Calculated properties

* Pt₃Ti₂ (space group Cmcm): r2SCAN meta-GGA volume 15.6 Å³ per atom
* C14H12F12I2N2 (space group P-1): DFT-LDA volume 10.4 Å³ per atom; vs lab value: volume 12.08 Å³/atom (90 K, diffraction)
* MgNi₂Zr (space group P4₂/mmc): PET-OMat-S (machine-learned potential) volume 15.6 Å³ per atom
* NaFe2Sb2 (space group I4/mmm), +0.8% uniaxial strain along [100]: DFT (PBEsol) volume 20.5 Å³ per atom
* AlAs₄B₄N (space group R3m), at 5 GPa: SevenNet-0 (machine-learned potential) volume 13.2 Å³ per atom
* Fe4P5O13 (space group P-1): r2SCAN meta-GGA (remark: not the ground state) volume 12.9 Å³ per atom
* O₈Zr₅ (space group R3̄m): DFT (PBEsol) volume 13.1 Å³ per atom
* CdNb2O6 (space group C2/m), -1.2% biaxial strain in the (001) plane: DFT (PBEsol) volume 13.0 Å³ per atom
* ordered HgS₀.₅Te₀.₅ (space group I4̄2d): DFT-LDA volume 28.9 Å³ per atom
* ordered MgGa₀.₅Al₁.₅O₄ (space group R3m), +1.2% biaxial strain in the (10-10) plane: DFT (PBEsol) volume 9.8 Å³ per atom
* MgSnP2O8 (space group C2/m): r2SCAN meta-GGA volume 11.3 Å³ per atom
* ordered Hf₀.₅Ti₀.₅SeTe (space group P3m1), at 1.5 GPa: rev-vdW-DF2 volume 24.8 Å³ per atom